First-principles data

potassium copper vanadium selenide KCuVSe3 in Cmcm by DFT (r2SCAN) -> density 4.76 g/cm³, energy above competing phases 75 meV/atom, cohesive energy 3.71 eV/atom, states at Fermi level 0.63 per eV per atom
sodium barium rhenium oxide NaBa2ReO6 in R-3 by DFT (PBE) -> calculated least direct gap 2.16 eV
cesium hexafluorozirconate in P-3m1 by r2SCAN, under hydrostatic pressure -> bulk modulus under hydrostatic pressure 25 GPa
ScRu2Si2 in Pbcm, no spin by DFT (r2SCAN) -> bulk modulus 199 GPa
NaLuCr2O8 in I-4 by DFT (r2SCAN) -> magnetic moment 0.0 μB/atom
lithium perrhenate in F-43m by r2SCAN+U -> formation energy -2.1 eV/atom [lab value: LiReO4 (phase not stated): formation enthalpy = -253.4 kcal/mol, or -1.831 eV/atom (298 K)]
Ta-Rh-Pt compound TaRhPt in Ama2 by DFT (r2SCAN) -> calculated band gap 0.0 eV
silver bismuth selenide in Pnma by r2SCAN+D4 -> formation energy -0.3 eV/atom [lab value: AgBiSe2 (P-3m1): formation enthalpy = -94.1 kJ/mol (298 K, EMF)]
strontium zinc chloride SrZnCl4 in I4_1/a by DFT (r2SCAN) -> bulk modulus 37 GPa
Br4ClCsLa2 in P4/mbm by HSE06+D3 -> magnetic moment 0.0 μB/atom
scandium nickel borocarbide in I4/mmm by DFT (r2SCAN) -> shear modulus 77 GPa, Young's modulus 207 GPa
IRhTe in P3m1 by hybrid DFT (HSE06) -> calculated least direct gap 1.58 eV, calculated band gap with spin-orbit coupling 0.71 eV
lanthanum molybdenum boride LaMo4B4 in P4_2/n by DFT (r2SCAN) -> volume 14 Å³/atom
Cu-Be-Zn compound Cu7Be4Zn3 in P4/mmm by DFT (r2SCAN) -> density 7.45 g/cm³, energy above competing phases 9 meV/atom, cohesive energy 3.46 eV/atom, states at Fermi level 0.24 per eV per atom
Lu-Ru compound LuRu2 in Fd-3m, (111) slab, different surface termination by DFT (r2SCAN) -> surface energy 2.2 J/m2
yttrium fluoroselenide in P6_3/mmc by DFT (r2SCAN) -> volume 25 Å³/atom [lab value: YSeF (Pnma): volume = 21.28 Å³/atom (diffraction)]